ordered Cs₀.₇₅Na₀.₂₅Te in Immm, no. 71, -1.6% [001] uniaxial strain by PBEsol (remark: doubtful: the gap is so narrow that the bands may be crossed or inverted) => computed band gap 0.10 eV
HfGa₂MgO₆ in R3, no. 146, +3% uniaxial deformation along [0001], cell otherwise fixed by HSE06 => computed band gap 5.06 eV
ordered Mo₀.₇₅W₀.₂₅Te₂ in Imm2, no. 44 by rev-vdW-DF2 => computed band gap 0.72 eV
PtAgCuAl5 in P3m1 by HSE06 => computed band gap 0.00 eV
C₁₆H₁₁IO in P1, no. 1 by r2SCAN+D3(BJ) => computed band gap 2.25 eV
CuAu₂Sc₃ in P-3m1, no. 164 by HISS => computed band gap 0.00 eV
Sn₂CuNiPd₄ in Pmmm, no. 47, [010]–[001] shear strain: +4.5% by optB88-vdW => computed band gap 0.00 eV
In₂B₂N₃P in Imm2, no. 44, with the lattice vectors of In₂B₂N₃As by AM05 (remark: doubtful: the gap is so narrow that the bands may be crossed or inverted) => computed band gap 0.07 eV
SnTi₂PbO₆ in Amm2, no. 38, -1.5% uniaxial deformation along [100], cell otherwise fixed by DD-r2SCANH => computed band gap 2.85 eV
CaV2In4 in I4/mmm by LDA (remark: not the ground state) => computed band gap 0.00 eV
In4AlAs5 in Cm, +1.5% biaxial strain in the (100) plane, other dimensions held by PBEsol => computed band gap 0.00 eV
RuS₄ in C2/c, no. 15 by MN12-SX => computed band gap 0.00 eV
Al₃AgNiCo in I4/mmm, no. 139, I4/mmm ordered phase, 80% dissimilar pairs by HSE06 => computed band gap 0.00 eV
Bi₃Ba₄LiO₁₂ in Im-3m, no. 229 by GW (G0W0 from r2SCAN) => computed band gap 2.13 eV
ordered PbI₁.₅Br₀.₅ in P-3m1, no. 164 by MN12-SX => computed band gap 2.15 eV
HgLi₂Br₄ in Aem2, no. 39 by r2SCAN+SOC => computed band gap 2.37 eV
PdSr₃La in I4mm, no. 107 by HSE03 => computed band gap 0.00 eV
B7NAs6 in I-4m2, on the lattice of B7NP6 by HSE06 => computed band gap 0.65 eV
GeSi₁₃ in Cm, no. 8, at 0.5 gigapascals by PBEsol => computed band gap 0.44 eV
K2SrTa2O7 in I4/mmm, -2% uniaxial strain along [110] by r2SCAN+SOC => computed band gap 2.61 eV [experiment: K2SrTa2O7 (I4/mmm): optical gap 3.8 eV (roughly, at an unstated temperature, by diffuse reflectance, on a powder)]
CuFeCoSnGe in Pmma, spins 90° spiral by HSE06 => computed band gap 0.00 eV
VZr₃ in Cmcm, no. 63 by MS1 => computed band gap 0.00 eV
HfLa₂MgO₆ in R3, no. 146, with the lattice vectors of MgY₂HfO₆ by HSE06 => computed band gap 6.35 eV
Ni₃VSe₄ in P-42m, no. 111 by HSEsol => computed band gap 0.00 eV